- gas-phase dissociative ionization e⁻ + tBuOH → CH3C(CH2)(CH3)OH + H⁺ + 2 e⁻, parent molecule: tert-butanol: r2SCAN-D4//ωB97X-D3(BJ) thermodynamic threshold energy at 0 K 17.72 eV
- 6-atom Sb cluster on the Ti(0001) surface, most stable three-dimensional or standing geometry: PBEsol (remark: the program warned about an electronic state; the slab's magnetism may be an artefact) minimum intra-cluster Sb-Sb bond length 2.74 Å, distance to the nearest surface Ti atom 2.58 Å, Hirshfeld net spin population N↑ − N↓ of the cluster 0.0 μB, adhesion energy relative to the free cluster frozen in its supported geometry (positive = bound) 13.44 eV
- SiOCH model surface of methylated a-SiO2 (2.8 Si-CH3/nm², 1.4 OH/nm²), reaction acetone → C3H6O(CH3)* (in which the surface's Si-C bond parts, with what it took from the surface in brackets), in-plane cell area 1.45 nm²: ωB97M-V//r2SCAN+rVV10 (remark: not checked against measurements; one patch of a glass that a learned potential made; the slab may have a lower form) ΔE, separated reactants → adsorbed products -1.57 eV
- perovskite-type SrHfO3, (111) epitaxial film at a biaxial misfit strain of +2%, P21/c phase: r2SCAN+rVV10 (remark: not checked against measurements) effective coordination number of Hf 6, maximum displacement of hafnium atoms from their ideal sites 0.00 Å, maximum displacement of oxygen atoms from their ideal sites 0.40 Å
- bare Mo(110), tetrakis(dimethylamido)molybdenum adsorbed on a full inhibitor layer of bis(dimethylamino)dimethylsilane (bound by SiMe2(NMe2)2 → SiC6H17N2* + ½ H2; 2.0 per nm²), 1.54 nm² cell: r2SCAN+rVV10 (remark: not checked against measurements) adsorption energy for molecular (undissociated) adsorption, negative if favorable -0.55 eV
- gaseous Mo(CF3)Cl5, name: pentachloro(trifluoromethyl)molybdenum: ωB97X-D3(BJ) Hirshfeld charge q(Mo) 0.65 e, Hirshfeld charge q(CF₃) -0.07 e, lowest Hirshfeld (stockholder) charge at any one chlorine centre -0.18 e, most positive stockholder (Hirshfeld) charge of any Cl atom -0.07 e
- alpha-Al2O3 (space group R-3c), Sb_Al, 1×10²⁰ cm⁻³ defects in the -2 charge state, Sb displaced from the lattice site on relaxation, without phonon–carrier scattering: HSE06 (partly with r2SCAN force constants) + T-matrix and Boltzmann transport (remark: the same calculation in r2SCAN missed its lab check on dopants that give free carriers; the defect's scattering is probably a little low; may not be converged in the phonon mesh; the change in the bonds probably reaches beyond the atoms calculated) phonon thermal conductivity normal to the c-axis at 300 K 22.3 W m⁻¹ K⁻¹, κph(300 K) along c 23.0 W m⁻¹ K⁻¹
- TiI adsorbate on the Si/Ti-terminated Ti5Si3(0001) facet: optB88-vdW//rev-vdW-DF2 (remark: the same calculation in rev-vdW-DF2 missed its lab check; some starts fell apart, so it may be short-lived) formation energy referenced to solid Ti and gas-phase HI and H2 -2.58 eV
- the gas-phase reaction Si(nPr)(OMe)3 + HF → SiF(OMe)3 + C3H8: ωB97M-V//PBE0-D3(BJ) 298 K reaction enthalpy -150.2 kJ/mol, G(products) − G(reactants) at 298 K and 1 bar -155 kJ/mol, G(products) − G(reactants) at 500 K and 1 bar -159 kJ/mol, G(products) − G(reactants) at 700 K and 1 bar -163 kJ/mol
- the aqueous conversion of [Ce(C2O4)(H2O)6]²⁺ (square antiprismatic, singlet, ligand bound by 2 carboxyl O) to [Ce(C2HO4)(OH)(H2O)6]²⁺ (dodecahedral, singlet, ligand bound by 1 carboxyl O, protonated at carboxyl O), balanced by liquid water; ligand, in any protonation state: oxalate: r2SCAN-D4/SMD//B3LYP-D4 with no outer waters (remark: not checked against measurements) standard ΔG at 25 °C 22.2 kJ/mol
- the aqueous cleavage of the B-N bond of B(OH)2-NHSiH3 (a cluster model of SiBN) by HF with H3O⁺, 3 further explicit waters, etchant at 1 mol/L, its parts already together, associative path: LC-ωPBE-D3(BJ)/SMD//B3LYP-D4 (remark: this method missed its lab check) ΔG‡ at 25 °C (maximum rise in G from the reactants or any prior minimum) 40.4 kJ/mol, log10 of the reaction rate per bond in 1/s from the Eyring equation at 25 °C with the preassociated etchant complex at 1 M 5.7
- cubic InAs (space group F-43m): PBEsol (partly with r2SCAN force constants) + Boltzmann transport (3- and 4-phonon and isotope scattering) (remark: the host's gap nearly or wholly closes in this functional; only informally compared with measurements) κL at 200 K 35.9 W m⁻¹ K⁻¹, κL at 300 K 20.8 W m⁻¹ K⁻¹, κL at 400 K 14.1 W m⁻¹ K⁻¹, κL at 600 K 8.20 W m⁻¹ K⁻¹ [observed: thermal conductivity 30 W/(m K) (300 K)]